- CaFe₂O₆ (space group P3̄1m): DFT-HSE06 calculated lowest direct bandgap 2.79 eV
- BaGeN2 (space group Pbca): DFT-HSE06 calculated lowest direct bandgap 3.82 eV, density ρ 6.30 g/cm^3, energy above the convex hull of competing phases 61 meV atom⁻¹
- Ca₆ZrS₈ (space group Fm3̄m): DFT-HSE06 calculated lowest direct bandgap 3.07 eV
- SmHfF7 (space group P21/c): DFT-HSE06 (remark: 4f levels left out) calculated lowest direct bandgap 9.42 eV
- La₄Ti₃O₁₂ (space group R3̄): DFT-HSE06 calculated lowest direct bandgap 4.56 eV, calculated band gap with SOC 4.54 eV; vs experiment: band gap = 3.95 eV (powder, diffuse reflectance onset)
- Ag₂HgSiTe₂S₂ (space group C2): DFT-HSE06 calculated lowest direct bandgap 1.31 eV
- CaZn₂N₂ (space group P3̄m1): DFT-HSE06 calculated lowest direct bandgap 1.89 eV; vs experiment: band gap = 1.9 eV (crystalline CaZn2N2, powder, 300 K, optical absorption)
- ordered Cd₀.₂Zn₀.₈Se (space group I4̄m2): DFT-HSE06 calculated lowest direct bandgap 2.16 eV, calculated band gap with SOC 2.02 eV; vs experiment: Cd0.2Zn0.8Se (alloy, zincblende, F-43m): band gap = 2.37 eV (film, 300 K, spectroscopic ellipsometry)
- PtAsP (space group P2₁3): DFT-HSE06 calculated lowest direct bandgap 1.79 eV, calculated band gap with SOC 1.11 eV
- Ca₂HfO₄ (space group Pbam): DFT-HSE06 calculated lowest direct bandgap 5.48 eV, calculated band gap with SOC 5.47 eV, density ρ 5.82 g/cm^3, energy above the convex hull of competing phases 0 meV atom⁻¹
- Pb₃Bi(PO₄)₃ (space group Cc): DFT-HSE06 calculated lowest direct bandgap 5.15 eV, calculated band gap with SOC 4.23 eV, density ρ 6.43 g/cm^3, energy above the convex hull of competing phases -5 meV atom⁻¹
- Cu₂BeGeTe₄ (space group I4̄): DFT-HSE06 calculated lowest direct bandgap 1.00 eV, calculated band gap with SOC 0.46 eV
- Ba₆CaHf(BO₃)₆ (space group R3̄): DFT-HSE06 calculated lowest direct bandgap 6.42 eV
- orthorhombic AgAlO₂: r2SCANh calculated lowest direct bandgap 2.35 eV, calculated band gap with SOC 2.09 eV, density ρ 5.47 g/cm^3, energy above the convex hull of competing phases 67 meV atom⁻¹; vs experiment: band gap = 2.83 eV
- K₂LiAlP₂ (space group Ibam): HSE06+D3 calculated lowest direct bandgap 3.17 eV, density ρ 2.27 g/cm^3, energy above the convex hull of competing phases -84 meV atom⁻¹
- Ca2SeS (space group I-42d): DFT-HSE06 calculated lowest direct bandgap 4.22 eV, calculated band gap with SOC 4.12 eV